Computed values

C5Hf2Nb2W (space group No. 160) | r²SCAN | length of lattice vector a 3.194 Å | cell length c 39.04 Å | calculated density 11.36 g/cm3 | avg. NN distance r_NN 2.244 Å | shortest C–X distance (X in the first shell) 2.204 Å | first-shell C bond distance (max.) 2.301 Å
AsBaCdF (space group No. 129), +0.75% uniaxial strain along [001] | GGA-PBEsol | length of lattice vector a 4.378 Å | cell length c 9.523 Å | calculated density 6.253 g/cm3 | avg. NN distance r_NN 2.707 Å | shortest Ba–X distance (X in the first shell) 2.643 Å | first-shell Ba bond distance (max.) 2.643 Å [measured: unstrained AsBaCdF (P4/nmm): a = 4.401 Å (powder)]
TiS (space group P-6m2) | r²SCAN | length of lattice vector a 3.267 Å | cell length c 3.216 Å | calculated density 4.465 g/cm3 | avg. NN distance r_NN 2.479 Å | shortest Ti–X distance (X in the first shell) 2.479 Å | first-shell Ti bond distance (max.) 2.479 Å [measured: a = 3.287, c = 3.21 Å (powder); TiS (P63/mmc): density 4.46 g/cm³]
Hf2N3W2 (space group No. 44), -1% biaxial strain in the (010) plane | r²SCAN | length of lattice vector a 4.331 Å | b 4.424 Å | cell length c 8.594 Å | calculated density 15.46 g/cm3 | avg. NN distance r_NN 2.151 Å | shortest W–X distance (X in the first shell) 2.125 Å
selenium (Se) (space group No. 166), at 4 GPa | r²SCAN+D3(BJ) | length of lattice vector a 3.303 Å | cell length c 14.80 Å | calculated density 5.628 g/cm3 | avg. NN distance r_NN 2.149 Å | shortest Se–X distance (X in the first shell) 2.149 Å | first-shell Se bond distance (max.) 2.149 Å [measured: Se (grey, P3121) at ambient pressure: density 4.8 g/cm³ (298 K)]
Sc4S3 (space group Cmmm), -4.5% biaxial strain in the (001) plane | r²SCAN | length of lattice vector a 6.914 Å | b 9.755 Å | cell length c 3.771 Å | calculated density 3.604 g/cm3 | avg. NN distance r_NN 2.465 Å | shortest S–X distance (X in the first shell) 2.439 Å
Hg2MgTe4Zn (space group No. 160) | HSE | length of lattice vector a 4.553 Å | cell length c 44.53 Å | calculated density 6.240 g/cm3 | avg. NN distance r_NN 2.759 Å
Mg2Mn2S3Se (space group No. 8), +2% uniaxial strain along [001] | HSE | length of lattice vector a 6.906 Å | b 4.037 Å | cell length c 13.71 Å | calculated density 2.951 g/cm3 | avg. NN distance r_NN 2.461 Å | shortest Mn–X distance (X in the first shell) 2.449 Å
InS (space group Pnnm), +0.5% uniaxial strain along [001] | HSE | length of lattice vector a 4.876 Å | b 10.55 Å | cell length c 3.974 Å | calculated density 4.771 g/cm3 | avg. NN distance r_NN 2.515 Å | shortest In–X distance (X in the first shell) 2.515 Å [measured: InS (Pnnm): a = 4.443, b = 10.642, c = 3.94 Å (diffraction, on the paper's own axes); unstrained InS (Pnnm): density 5.18 g/cm³]
chalcopyrite copper aluminum ditelluride | HSE | length of lattice vector a 6.071 Å | cell length c 12.01 Å | calculated density 5.186 g/cm3 | avg. NN distance r_NN 2.613 Å | shortest Al–X distance (X in the first shell) 2.633 Å | first-shell Al bond distance (max.) 2.633 Å [measured: a = 5.976, c = 11.8 Å (chalcopyrite, 298 K), density 5.5 g/cm³ (chalcopyrite)]
CN (space group No. 58), at 4 GPa | HSE | length of lattice vector a 3.899 Å | b 5.235 Å | cell length c 2.351 Å | calculated density 3.601 g/cm3 | avg. NN distance r_NN 1.419 Å | shortest N–X distance (X in the first shell) 1.419 Å [measured: CN (Pnnm): a = 3.935 Å (single crystal, synchrotron single-crystal XRD, on the paper's own axes)]
B2Co3Zn2 (space group No. 65), spins ferromagnetic | GGA-PBEsol | length of lattice vector a 2.952 Å | b 16.75 Å | cell length c 2.708 Å | calculated density 8.165 g/cm3 | avg. NN distance r_NN 2.097 Å
GaHf4N2Sc (space group No. 187), +1% uniaxial strain along [1-100] | r²SCAN | length of lattice vector a 3.244 Å | cell length c 14.60 Å | calculated density 10.76 g/cm3 | avg. NN distance r_NN 2.435 Å | shortest Hf–X distance (X in the first shell) 2.218 Å | first-shell Hf bond distance (max.) 2.287 Å
Cu2GeMnS4 (space group No. 121), +1% biaxial strain in the (001) plane | r²SCAN | length of lattice vector a 5.443 Å | cell length c 10.32 Å | calculated density 4.159 g/cm3 | avg. NN distance r_NN 2.285 Å | shortest Cu–X distance (X in the first shell) 2.296 Å | first-shell Cu bond distance (max.) 2.296 Å [measured: unstrained Cu2GeMnS4 (orthorhombic, Pmn21): density 4.11 g/cm³ (X-ray density)]
MnPd3Ag4 (space group Immm), no spin | r²SCAN | length of lattice vector a 3.767 Å | b 4.066 Å | cell length c 16.29 Å | calculated density 10.72 g/cm3 | avg. NN distance r_NN 2.704 Å
Y2CoPdSi2 (space group Pmmn) | GGA-PBE | length of lattice vector a 4.177 Å | b 13.94 Å | cell length c 7.367 Å
Sc6O (space group P-31m), -3.6% biaxial strain in the (0001) plane | r²SCAN | length of lattice vector a 5.506 Å | cell length c 5.328 Å | calculated density 3.392 g/cm3 | avg. NN distance r_NN 2.221 Å | shortest O–X distance (X in the first shell) 2.221 Å | first-shell O bond distance (max.) 2.221 Å
Cr4V3 (space group No. 148), +0.5% uniaxial strain along [0001] | r²SCAN | length of lattice vector a 10.76 Å | cell length c 5.020 Å | calculated density 7.138 g/cm3 | avg. NN distance r_NN 2.477 Å | shortest Cr–X distance (X in the first shell) 2.471 Å | first-shell Cr bond distance (max.) 2.519 Å
C10F22 (space group No. 2) | rVV10 (remark: doubtful) | length of lattice vector a 5.011 Å | b 5.078 Å
C6H4BCl3N2Se (space group No. 12), at 6 GPa | r²SCAN+D3(BJ) | length of lattice vector a 14.44 Å | b 6.367 Å | cell length c 9.476 Å | calculated density 2.587 g/cm3 | avg. NN distance r_NN 1.337 Å | shortest C–X distance (X in the first shell) 1.071 Å [measured: C6H4BCl3N2Se (C2/m): a = 15.302, b = 7.259, c = 10.037 Å (single crystal, single-crystal X-ray diffraction, on the paper's own axes)]
AtHfN (space group No. 59) | r²SCAN+D3(BJ) | length of lattice vector a 3.748 Å | b 4.090 Å | cell length c 9.662 Å | calculated density 9.024 g/cm3 | avg. NN distance r_NN 2.425 Å
CoCr2Se4 (space group No. 12), +1.5% biaxial strain in the (001) plane | GGA-PBEsol | length of lattice vector a 12.52 Å | b 3.651 Å | cell length c 6.155 Å | calculated density 6.488 g/cm3 | avg. NN distance r_NN 2.445 Å | shortest Se–X distance (X in the first shell) 2.404 Å
BaFe4O8Sr (space group No. 162) | r²SCAN (remark: not the ground state) | length of lattice vector a 5.478 Å | cell length c 8.137 Å | calculated density 4.526 g/cm3 | avg. NN distance r_NN 1.999 Å [measured: a = 5.445, c = 8.102 Å (trigonal, XRD Rietveld refinement)]
AgAl2Cu3Ir2 (space group No. 160), -1% biaxial strain in the (0001) plane | r²SCAN | length of lattice vector a 4.203 Å | cell length c 20.65 Å | calculated density 11.62 g/cm3 | avg. NN distance r_NN 2.521 Å | shortest Ag–X distance (X in the first shell) 2.546 Å | first-shell Ag bond distance (max.) 2.611 Å
Al2GaInN4 (space group No. 12), -1.5% uniaxial strain along [001] | HSE | length of lattice vector a 10.02 Å | b 3.007 Å | cell length c 5.144 Å | calculated density 6.415 g/cm3 | avg. NN distance r_NN 2.041 Å | shortest Al–X distance (X in the first shell) 1.987 Å
YNbSe4 (space group I41/a), at 6 GPa | HSE | length of lattice vector a 6.411 Å | cell length c 14.04 Å | calculated density 5.729 g/cm3 | avg. NN distance r_NN 2.466 Å | shortest Nb–X distance (X in the first shell) 2.386 Å | first-shell Nb bond distance (max.) 2.386 Å
BeMn3Te4 (space group No. 115), +2.25% uniaxial strain along [110] | r²SCAN | length of lattice vector a 4.342 Å | cell length c 12.48 Å | calculated density 4.831 g/cm3 | avg. NN distance r_NN 2.649 Å | shortest Mn–X distance (X in the first shell) 2.715 Å | first-shell Mn bond distance (max.) 2.733 Å
ordered Sn0.4375Ge0.4375Si0.125 (space group No. 156) | r²SCAN | length of lattice vector a 4.266 Å | cell length c 28.02 Å | calculated density 5.249 g/cm3 | avg. NN distance r_NN 2.550 Å
Ge4Ni3 (space group No. 12) | r²SCAN | length of lattice vector a 11.21 Å | b 3.729 Å | cell length c 4.823 Å | calculated density 7.892 g/cm3 | avg. NN distance r_NN 2.387 Å | angle between the a and c axes of the conventional cell 103.1 degrees
Cr2Pd3Pt5 (space group Pm), spins ferromagnetic | r²SCAN | length of lattice vector a 6.171 Å | b 3.920 Å | cell length c 6.171 Å | calculated density 15.56 g/cm3 | avg. NN distance r_NN 2.741 Å | angle between the a and c axes of the conventional cell 90.17 degrees
Hf3NNb (space group No. 221) | r²SCAN | length of lattice vector a 4.436 Å | calculated density 12.22 g/cm3 | avg. NN distance r_NN 2.402 Å
As2GeHf6 (space group No. 189), P-62m order with 50% unlike pairs | r²SCAN | length of lattice vector a 7.214 Å | cell length c 3.809 Å | calculated density 12.51 g/cm3 | avg. NN distance r_NN 2.749 Å